Simulation summary

We ran MACE-MPA-0 (machine-learned potential) on InGa6P7 in Imm2 (remark: without LO-TO splitting) and found that its maximum zone-center phonon frequency (no LO-TO splitting) is 359 cm⁻¹.
When α-cobalt in P6$_{3}$/mmc, no. 194 (+2% [1-100] uniaxial strain, lateral dimensions fixed) is calculated with HSE06 (remark: doubtful: it relaxed to a cell whose proportions differ from the given one's by over 8%; without LO-TO splitting), the maximum zone-center phonon frequency (no LO-TO splitting) is 271 cm⁻¹.
When orthorhombic Cr$_{2}$Ir in Cmcm, no. 63 ([100], [010] shear strain component = +1.12%) is calculated with PBEsol (remark: without LO-TO splitting), the maximum zone-center phonon frequency (no LO-TO splitting) is 274 cm⁻¹.
Experiment gives CaO (Fm-3m) a highest zone-centre phonon of 311 cm⁻¹. We ran PBEsol on hexagonal CaO (calcium oxide) in P6$_{3}$/mmc, no. 194 (remark: without LO-TO splitting) and found that its maximum zone-center phonon frequency (no LO-TO splitting) is 522 cm⁻¹.
When tetragonal Mg$_{4}$HgO$_{5}$ in I4/m, no. 87 is calculated with SevenNet-0 (machine-learned potential) (remark: without LO-TO splitting), the maximum zone-center phonon frequency (no LO-TO splitting) is 571 cm⁻¹.
When rhombohedral Nb$_{2}$N (diniobium nitride) in R-3m, no. 166 is calculated with PET-OMat-S (machine-learned potential) (remark: without LO-TO splitting), the maximum zone-center phonon frequency (no LO-TO splitting) is 548 cm⁻¹.
We ran PBEsol on tetragonal MgYScPt$_{2}$ in I-4m2, no. 119 (under biaxial strain of +1.5% in the (001) plane) (remark: without LO-TO splitting) and found that its maximum zone-center phonon frequency (no LO-TO splitting) is 335 cm⁻¹.
We ran optB88-vdW on cubic Hg$_{3}$SbS$_{4}$ in P-43m, no. 215 (remark: without LO-TO splitting) and found that its maximum zone-center phonon frequency (no LO-TO splitting) is 208 cm⁻¹.
When Ag2CuTaTe4 in P-42m is calculated with vdW-DF2 (remark: without LO-TO splitting), the maximum zone-center phonon frequency (no LO-TO splitting) is 183 cm⁻¹.
When orthorhombic Cs$_{2}$TlCl$_{3}$ in Immm, no. 71 (under biaxial strain of -1.5% in the (001) plane) is calculated with r2SCAN (remark: without LO-TO splitting), the maximum zone-center phonon frequency (no LO-TO splitting) is 138 cm⁻¹.
When orthorhombic GaAlAs$_{2}$ in Pmc2$_{1}$, no. 26 is calculated with PBEsol (remark: without LO-TO splitting), the maximum zone-center phonon frequency (no LO-TO splitting) is 359 cm⁻¹.
We ran PBEsol on trigonal Ga$_{2}$AlPSb$_{2}$ in P3m1, no. 156 (under biaxial strain of -1% in the (10-10) plane) (remark: without LO-TO splitting) and found that its maximum zone-center phonon frequency (no LO-TO splitting) is 350 cm⁻¹.
We ran PBEsol on orthorhombic Au$_{3}$Ag$_{4}$ in Immm, no. 71 (+1.2% axial strain in the [010] direction) (remark: without LO-TO splitting) and found that its maximum zone-center phonon frequency (no LO-TO splitting) is 161 cm⁻¹.
When monoclinic Mo$_{3}$S$_{2}$SeTe$_{3}$ in Cm, no. 8 (P = 6 GPa) is calculated with rVV10 (remark: without LO-TO splitting), the maximum zone-center phonon frequency (no LO-TO splitting) is 395 cm⁻¹.
We ran r2SCAN on Ru2Pt3 in R-3m (+2.4% biaxial strain in the (0001) plane, other dimensions held) (remark: without LO-TO splitting) and found that its maximum zone-center phonon frequency (no LO-TO splitting) is 250 cm⁻¹.
We ran PBEsol on orthorhombic RuCoAl$_{2}$ in Cmmm, no. 65 (remark: without LO-TO splitting) and found that its maximum zone-center phonon frequency (no LO-TO splitting) is 412 cm⁻¹.